Q: What does MACE-MPA-0 (machine-learned potential) give for Li2MnSiO4 in Fmm2 (-0.5% biaxial strain in the (100) plane)?
A: The strain energy Es is 0.226 meV/atom and the average in-plane stress (tensile positive) is -0.673 GPa.

Task: estimate the DFT (PBE) result for Sc4Fe2InAl in Pmmm (-2.4% biaxial strain in the (010) plane).
Answer: maximum first-shell bond length around iron 2.716 Å and εzz (z normal to the (010) plane) 1.722 %

Q: What does DFT (PBE) give for rock-salt hafnium monocarbide (ε_[001] = -1%, uniaxial)?
A: The electronic density of states near the Fermi level (within about 0.2 eV) is 0.141 states/eV per atom, the strain energy Es is 1.943 meV/atom and the axial stress under uniaxial loading (tensile positive) is -5.006 GPa.

Q: What does DFT (PBEsol) give for Co6LiP4 in P-6m2, no. 187?
A: The average volume per atom is 11.0 A^3/atom.

Q: What does DFT (PBEsol) give for ordered Ta0.25Nb0.75P in Cc, no. 9 (Cc-ordered, unlike-pair fraction 50%)?
A: The E − E(C2 ordering) is 0.201 meV/atom.

Q: What does DFT-LDA give for ordered Ge0.5Si0.5O2 in P2_1, no. 4 (+2.25% [001]/[010] shear strain)?
A: The calculated minimum direct band gap is 3.860 eV.

As measured, Ni2ThSi2 (I4/mmm) has a volume of 15.87 Å³/atom (diffraction).
Task: estimate the DFT (PBEsol) result for Ni2ThSi2 in I4/mmm, no. 139.
Answer: average volume per atom 15.5 A^3/atom

Task: estimate the DFT-LDA result for TaZrN2 in P3m1.
Answer: electronic density of states near the Fermi level (within about 0.2 eV) 0.723 states/eV per atom and mean Fermi speed 2.881 10⁵ m/s

Q: What does r2SCAN+D3(BJ) give for AuPF4 in Cmmm, no. 65?
A: The formation energy from the elements is -1.29 eV/atom.

Task: estimate the DFT (PBEsol) result for Zr2HfS6 in P-3m1, no. 164 (under biaxial strain of -4.5% in the (0001) plane, other dimensions fixed).
Answer: average nearest-neighbor distance 2.517 Å, minimum distance from Zr to its nearest neighbors 2.519 Å and maximum first-shell bond length around zirconium 2.615 Å

Task: estimate the PBE+D3(BJ) result for WZrSe3Te in P3m1, no. 156.
Answer: electronic density of states near the Fermi level (within about 0.2 eV) 0.506 states/eV per atom, Drude plasma energy ħω_p averaged over directions 2.341 eV, bare in-plane plasma frequency ωp,ab 2.866 eV, directionally averaged resistivity–mean free path product 29.23 10⁻¹⁶ Ω m² and in-plane ρλ product 19.51 10⁻¹⁶ Ω m²

Task: estimate the r2SCAN meta-GGA result for Bi2LaLi in P4/nmm, no. 129 (ε_[110] = -1.5%, uniaxial).
Answer: mean strain normal to the load axis 0.489 %

Q: What does DFT (PBEsol) give for Ti3SrBa2O9 in P4mm, no. 99 (-1.2% biaxial strain parallel to (001))?
A: The orientationally averaged effective hole mass (harmonic average) is 1.176 m_0, the strain energy Es is 3.642 meV/atom and the average in-plane stress (tensile positive) is -3.792 GPa.

Task: estimate the DFT (PBEsol) result for Sn3Ag11NiSb in Pm, no. 6.
Answer: electronic density of states near the Fermi level (within about 0.4 eV) 0.306 states/eV per atom

As measured, CaCl2 (deformed rutile, Pnnm) has a static permittivity of 10.5.
Task: estimate the DFT (PBEsol) result for calcium dichloride in Fm-3m, no. 225.
Answer: total (electronic + ionic) dielectric constant 9.9

Experiment gives Pb2Pd (I4/mcm) a volume of 22.95 Å³/atom (diffraction).
Task: estimate the MACE-MPA-0 (machine-learned potential) result for Pb2Pd in I4/mcm, no. 140.
Answer: average volume per atom 24.3 A^3/atom

Q: What does HSE06@PBE give for CdAu4Cs2S4 in Ibam, no. 72?
A: The calculated bandgap is 3.04 eV.

Task: estimate the r2SCAN meta-GGA result for Pb2SeTe in P4mm (-1% uniaxial strain along [001]) (remark: without LO-TO splitting).
Answer: ω_max(Γ) 101 1/cm

Task: estimate the DFT (PBE) result for ordered Ta0.5Nb0.5C in Imma, no. 74.
Answer: electronic density of states near the Fermi level (within about 0.4 eV) 0.341 states/eV per atom and E − E(R-3m ordering) 0.685 meV/atom

Task: estimate the DFT (PBE) result for ordered Sc0.25Al0.25In0.5N in P2/m, no. 10.
Answer: minimum distance from In to its nearest neighbors 2.280 Å and maximum first-shell bond length around indium 2.368 Å

When SnNbS2 (P63/mmc) at ambient pressure is measured, the volume is 20.78 Å³/atom (diffraction).
Q: What does DFT (PBEsol) give for SnNbS2 in P6_3/mmc, no. 194 (at 3 gigapascals)?
A: The average volume per atom is 19.7 A^3/atom.

Task: estimate the rev-vdW-DF2 result for PdPtSi in F-43m, no. 216 (ε_[001] = +1.5%, uniaxial).
Answer: electronic density of states near the Fermi level (within about 0.2 eV) 0.425 states/eV per atom, mean Fermi speed 6.813 10⁵ m/s, strain energy Es -1.856 meV/atom and axial stress under uniaxial loading (tensile positive) -1.385 GPa

Task: estimate the r2SCAN meta-GGA result for magnesium zirconium trioxide in P4mm, no. 99.
Answer: formation energy from the elements -3.02 eV/atom

Task: estimate the DFT (PBE) result for C40 vanadium disilicide in P6_422, no. 181 (ε_[11-20] = -1.5%, uniaxial).
Answer: mean strain normal to the load axis 0.212 %

Q: What does DFT (PBEsol) give for TiHf2Mg in Pmm2, no. 25?
A: The electronic density of states near the Fermi level (within about 0.4 eV) is 1.155 states/eV per atom.

Task: estimate the optB86b-vdW result for HfAl2BaO6 in P4/mmm, no. 123 (at 5 gigapascals).
Answer: calculated bandgap 2.12 eV

Q: What does DFT (PBEsol) give for Mo2WSi6 in C222, no. 21 (ε_[010] = -1.5%, uniaxial)?
A: The maximum first-shell bond length around molybdenum is 2.660 Å and the mean strain normal to the load axis is 0.284 %.

Task: estimate the DFT (PBE) result for ordered Hg0.5Zn0.5Te in R3m, no. 160 (+2.4% biaxial strain parallel to (11-20)).
Answer: wavenumber of the lowest-lying optical phonon at the Brillouin zone centre (negative if imaginary) 30.46 1/cm

Q: What does DFT (PBE) give for ordered Mg0.5Zn0.5O in R-3m, no. 166 (ε_[0001] = +1.5%, uniaxial)?
A: The mean strain normal to the load axis is -0.318 %.

Q: What does rev-vdW-DF2 give for α-SnSe in Pnma (+0.75% uniaxial strain along [010])?
A: The maximum first-shell bond length around selenium is 2.836 Å and the mean strain normal to the load axis is -0.282 %.

Q: What does PBE+D3(BJ) give for PtTiS4 in P2/m, no. 10 (remark: doubtful: the gap is so narrow that the bands may be inverted)?
A: The conduction-band effective mass is 0.41 m_0.

Q: What does DFT (PBEsol) give for WZrC2 in P-6m2, no. 187 (ε_[1-100] = +1.2%, uniaxial)?
A: The electronic density of states near the Fermi level (within about 0.2 eV) is 0.643 states/eV per atom, the mean Fermi speed is 3.073 10⁵ m/s, the strain energy Es is 2.048 meV/atom and the axial stress under uniaxial loading (tensile positive) is 4.988 GPa.